Simulation summary

Q: What does PBE give for Al3PAs2 (Imm2)?
A: The lattice constant a is 3.997 Å, the lattice constant b is 11.99 Å and the lattice constant c is 5.653 Å.

Task: estimate the PBE result for substitutional As on the Si site (site 5 of 6) in Ge2Si3 (R3m, #160) (1 out of 24).
Answer: lattice constant a 3.961 Å, lattice constant c 48.23 Å, mean distance from the doped site to its 4 nearest neighbours 2.520 Å and change in volume per atom 0.348 %

Task: estimate the LDA result for Cs2HgF4 (I4/mmm, #139) (at a (001) biaxial strain of -1.5%, indices referred to the ordered structure's axes).
Answer: lattice constant a 4.469 Å and lattice constant c 14.22 Å
When unstrained Cs2HgF4 (I4/mmm) is measured, a = 4.625 Å (single crystal, single-crystal diffraction).

Q: What does PBEsol give for substitutional Co on the Li site in InLiO (P4/mmm, #123) (with 25% cobalt)?
A: The lattice constant a is 2.891 Å, the lattice constant c is 4.810 Å, the mean distance from the doped site to its 4 nearest neighbours is 1.899 Å and the change in volume per atom is 1.431 %.

Task: estimate the PBEsol result for substitutional Si on the Ga site (site 3 of 3) in Ga3AlO6 (R3, #146) (1 out of 12).
Answer: lattice constant a 4.947 Å, lattice constant c 13.40 Å, mean distance from the doped site to its 6 nearest neighbours 1.831 Å and change in volume per atom 0.370 %

Q: What does PBEsol give for MgZnSSe (P3m1, #156)?
A: The lattice constant a is 4.002 Å and the lattice constant c is 6.499 Å.

Q: What does PBEsol give for face-centered cubic Pb?
A: The lattice constant a is 4.938 Å, the density is 11.43 g/cm³, the mean distance to the nearest neighbour is 3.491 Å and the mean distance from Pb to its 12 nearest neighbours is 3.491 Å.
Measurements on it find a = 4.95 Å (cF4, 298 K) and a density of 11.34 g/cm³ (cast).

Q: What does PBEsol give for substitutional P on the O site (next to 3 Ga) in In2GaAlO6 (P-6m2, #187) (with 4.17% phosphorus)?
A: The lattice constant a is 3.307 Å, the lattice constant c is 12.44 Å, the mean distance from the doped site to its 3 nearest neighbours is 2.189 Å and the change in volume per atom is 4.688 %.

Task: estimate the PBE result for SnGe (P6_3mc, #186).
Answer: lattice constant a 4.381 Å and lattice constant c 7.179 Å

Task: estimate the PBEsol result for double perovskite Cs2NaScCl6.
Answer: lattice constant a 10.41 Å
When it is measured, a = 10.488 Å (elpasolite (cubic K2NaAlF6 type), powder X-ray diffraction).

Q: What does PBEsol give for CdZn2Se3 (P63mc)?
A: The lattice constant a is 4.071 Å and the lattice constant c is 20.23 Å.

Q: What does PBEsol give for substitutional Al on the Si site (site 8 of 8) in Hf3Ti5Si8 (Pm, #6) (with 12.5% aluminum)?
A: The lattice constant a is 8.350 Å, the lattice constant b is 3.677 Å, the lattice constant c is 8.409 Å, the mean distance from the doped site to its 9 nearest neighbours is 2.653 Å and the change in volume per atom is 1.563 %.

Task: estimate the PBEsol result for Pb substituting for Sr in SrF2 (I4/mmm) (under -2.25% of biaxial strain in the (001) plane, 1 in 8).
Answer: lattice constant a 3.987 Å, lattice constant c 5.885 Å, mean distance from the doped site to its 8 nearest neighbours 2.511 Å and change in volume per atom 0.594 %

Q: What does PBE give for substitutional P on the Se site (site 3 of 3) in a sheet of Hf2SnS3Se3 (1 out of 9)?
A: The lattice constant a is 3.678 Å, the lattice constant b is 19.50 Å, the height between the outermost atoms is 3.401 Å, the mean distance from the doped site to its 3 nearest neighbours is 2.542 Å and the change in area per atom is -1.206 %.

Task: estimate the PBE result for GaAlSbBi (R3m, #160).
Answer: lattice constant a 4.472 Å and lattice constant c 21.95 Å

Task: estimate the PBE result for phoenicochroite (CrPb2O5).
Answer: lattice constant a 14.14 Å, lattice constant b 5.824 Å and lattice constant c 7.300 Å
When it is measured, a = 14.018, b = 5.683, c = 7.143 Å (powder X-ray and electron diffraction, on the paper's own axes).

Task: estimate the PBE result for substitutional Fe on the Si site (site 2 of 2) in HfZrSi2O8 (I-4m2, #119) (with 16.7% iron).
Answer: lattice constant a 6.667 Å, lattice constant c 6.075 Å, mean distance from the doped site to its 4 nearest neighbours 1.766 Å and change in volume per atom 1.494 %

Q: What does PBEsol give for Ag substituting for Ca in Ca2ZnP2 (I4/mmm) (1 in 10)?
A: The lattice constant a is 4.058 Å, the lattice constant c is 14.85 Å, the mean distance from the doped site to its 5 nearest neighbours is 2.738 Å and the change in volume per atom is -2.579 %.

Task: estimate the PBEsol result for Ta3Nb2C5 (C2/m, #12).
Answer: lattice constant a 10.43 Å, lattice constant b 3.143 Å and lattice constant c 7.700 Å

Q: What does r2SCAN give for substitutional Zn on the Ga site (site 2 of 5) in InGa5As6 (P3m1, #156) (1 out of 20)?
A: The lattice constant a is 4.034 Å, the lattice constant c is 20.10 Å, the mean distance from the doped site to its 4 nearest neighbours is 2.445 Å and the change in volume per atom is -0.319 %.

Task: estimate the PBE+D3(BJ) result for Mo4Se7Te (P3m1, #156).
Answer: lattice constant a 3.304 Å and lattice constant c 25.71 Å

Q: What does PBE give for SnSi2CGe2 (Imm2, #44)?
A: The lattice constant a is 3.840 Å, the lattice constant b is 11.32 Å, the lattice constant c is 5.425 Å, the density is 4.675 g/cm³, the mean distance to the nearest neighbour is 2.136 Å and the shortest distance between two atoms is 1.898 Å.

Q: What does PBE give for FeMoPSb (Pm, #6)?
A: The lattice constant a is 6.062 Å, the lattice constant b is 3.313 Å, the lattice constant c is 6.267 Å and the β of the conventional cell is 90.14 °.

Task: estimate the r2SCAN result for Sc3GaAlN5 (Cm, #8).
Answer: lattice constant a 10.27 Å, lattice constant b 3.101 Å and lattice constant c 7.547 Å

Q: What does PBE give for Sc3Y2N5 (I4/mmm, #139)?
A: The lattice constant a is 3.328 Å and the lattice constant c is 23.31 Å.

Task: estimate the PBEsol result for Sn substituting for Ge (4-fold site) in BaHfGe2Cl (Cc) (12.5% Sn).
Answer: lattice constant a 16.27 Å, lattice constant b 5.408 Å, lattice constant c 6.113 Å, mean distance from the doped site to its 4 nearest neighbours 2.836 Å and change in volume per atom 1.633 %

Task: estimate the PBEsol result for Bi substituting for S (site 1 of 2) in HgS (P63mc) (under +0.75% of biaxial strain in the (0001) plane, 1 in 16).
Answer: lattice constant a 4.196 Å, lattice constant c 13.79 Å, mean distance from the doped site to its 4 nearest neighbours 2.782 Å and change in volume per atom 2.089 %

Q: What does PBE give for Cd2STe (R3m, #160)?
A: The lattice constant a is 4.434 Å, the lattice constant c is 21.81 Å, the density is 5.157 g/cm³, the mean distance to the nearest neighbour is 2.645 Å and the shortest distance between two atoms is 2.560 Å.

Task: estimate the PBE result for Ga substituting for Si (site 2 of 2) in MgZnSi2O6 (R3) (12.5% Ga).
Answer: lattice constant a 4.839 Å, lattice constant c 13.86 Å, mean distance from the doped site to its 6 nearest neighbours 1.978 Å and change in volume per atom 1.867 %

Q: What does PBE give for Fe (I4/mmm)?
A: The lattice constant a is 2.421 Å and the lattice constant c is 3.681 Å.

Q: What does rev-vdW-DF2 give for FeC2N2Te2 (C2/m, #12)?
A: The lattice constant a is 10.96 Å, the lattice constant b is 3.833 Å, the lattice constant c is 6.248 Å, the density is 4.708 g/cm³, the mean distance to the nearest neighbour is 1.529 Å and the β of the conventional cell is 102.8 °.

Task: estimate the PBE+D3(BJ) result for substitutional Sb on the Te site (site 1 of 2) in Mo2SSeTe2 (P3m1, #156) (1 out of 8).
Answer: lattice constant a 3.363 Å, lattice constant c 12.81 Å, mean distance from the doped site to its 3 nearest neighbours 2.779 Å and change in volume per atom -0.577 %